Calculated properties

compound & symmetry & functional & remark & result & expt. \\
\hline
Sc2Zr3Ge3B & #193 & r2SCAN meta-GGA & the magnetic order is undecided & largest atomic moment 0.19 μB; magnetisation 0.00 T; size of the spin polarisation at Fermi level 0.0 %; lead of parallel spins over the best other order -3 meV per magnetic atom & - \\
CsFeSe2 & Ima2 & r2SCAN meta-GGA & - & largest atomic moment 3.42 μB; magnetisation 0.00 T; lead of parallel spins over the best other order -499 meV per magnetic atom & - \\
Ca2FeSbO6 & R3 & r2SCAN+U & - & largest atomic moment 4.01 μB; magnetisation 0.00 T; lead of parallel spins over the best other order -27.1 meV per magnetic atom & - \\
ZrNbCo2H6 & Amm2 & r2SCAN meta-GGA & - & largest atomic moment 1.07 μB; magnetisation 0.00 T; size of the spin polarisation at Fermi level 0.0 %; lead of parallel spins over the best other order -25 meV per magnetic atom & - \\
cobalt(III) oxide (Co2O3) & #12 & r2SCAN+U+rVV10 & - & largest atomic moment 2.71 μB; magnetisation 0.00 T; lead of parallel spins over the best other order -135 meV per magnetic atom & - \\
Fe5Si2P & #63 & r2SCAN meta-GGA & - & largest atomic moment 2.27 μB; magnetisation 0.00 T; size of the spin polarisation at Fermi level 0.0 %; lead of parallel spins over the best other order -6 meV per magnetic atom & - \\
RbNbBr3 & P63/mmc & GGA-PBE & - & largest atomic moment 1.33 μB; magnetisation 0.00 T; lead of parallel spins over the best other order -133 meV per magnetic atom & - \\
U4FeSi3 & #6 & r2SCAN meta-GGA & the magnetic order is undecided & largest atomic moment 2.41 μB; magnetisation 0.74 T; size of the spin polarisation at Fermi level 47 % & - \\
MnNiAs & #129 & GGA-PBE & - & largest atomic moment 3.15 μB; magnetisation 0.00 T; size of the spin polarisation at Fermi level 0.0 %; lead of parallel spins over the best other order -104 meV per magnetic atom & - \\
YNiMn2O6 & Pc & r2SCAN meta-GGA & - & largest atomic moment 3.19 μB; lead of parallel spins over the best other order -49 meV per magnetic atom & - \\
LiV3O4 & #4 & r2SCAN+U & - & largest atomic moment 2.11 μB; magnetisation 0.00 T; lead of parallel spins over the best other order -241 meV per magnetic atom & - \\
K3Fe2Cl9 & #8 & r2SCAN+U & - & largest atomic moment 3.99 μB; magnetisation 0.00 T; lead of parallel spins over the best other order -88 meV per magnetic atom & - \\
CeIrGe & Pnma & r2SCAN meta-GGA & the magnetic order is undecided & largest atomic moment 0.78 μB; magnetisation 0.00 T; size of the spin polarisation at Fermi level 0.0 %; lead of parallel spins over the best other order -4 meV per magnetic atom & - \\
NaCr5Se8 & #12 & r2SCAN meta-GGA & - & largest atomic moment 3.42 μB; magnetisation 0.60 T; size of the spin polarisation at Fermi level 92 %; lead of parallel spins over the best other order 32 meV per magnetic atom & - \\
K6Mn9Te4O24 & #2 & r2SCAN+U & the magnetic order is undecided & largest atomic moment 4.24 μB; magnetisation 0.09 T; lead of parallel spins over the best other order -22 meV per magnetic atom & - \\
Ni2MnAl & #225 & GGA-PBE & - & largest atomic moment 3.28 μB; magnetisation 0.99 T; size of the spin polarisation at Fermi level 31 %; lead of parallel spins over the best other order 70 meV per magnetic atom & - \\
TiCrIr2B2 & #189 & r2SCAN meta-GGA & - & largest atomic moment 1.93 μB; magnetisation 0.12 T; size of the spin polarisation at Fermi level 20 %; lead of parallel spins over the best other order -87 meV per magnetic atom & TiCrIr2B2 (phase not stated): saturation moment per atom = 0.0083 μB (2 K, at 5 T) \\
Li5Fe2O7 & #2 & r2SCAN+U & - & largest atomic moment 3.27 μB; magnetisation 0.00 T; lead of parallel spins over the best other order -25 meV per magnetic atom & - \\
CoCr(BO3)2 & #148 & r2SCAN+U & - & largest atomic moment 2.47 μB & - \\
MnThF8 & #38 & r2SCAN meta-GGA & - & largest atomic moment 2.30 μB; magnetisation 0.00 T; lead of parallel spins over the best other order -12 meV per magnetic atom & - \\
half-Heusler MnPtSn & #216 & GGA-PBE & - & largest atomic moment 3.75 μB; magnetisation 0.71 T; size of the spin polarisation at Fermi level 28 %; lead of parallel spins over the best other order 71 meV per magnetic atom & ordered moment = 3.52 μB (cubic half-Heusler, for Mn, 2 K, powder neutron diffraction), saturation moment per atom = 1.17 μB (C1b) \\
tetragonal cobalt(II) selenide & - & r2SCAN meta-GGA & - & largest atomic moment 1.66 μB; magnetisation 0.00 T; size of the spin polarisation at Fermi level 0.0 %; lead of parallel spins over the best other order -73 meV per magnetic atom & - \\
La2CuPtO6 & P21/c & r2SCAN meta-GGA & - & largest atomic moment 0.63 μB; magnetisation 0.09 T; lead of parallel spins over the best other order 3 meV per magnetic atom & - \\
TiTaO4 & #12 & r2SCAN+rVV10 & - & largest atomic moment 0.64 μB; magnetisation 0.17 T; size of the spin polarisation at Fermi level 86 %; lead of parallel spins over the best other order 15 meV per magnetic atom & - \\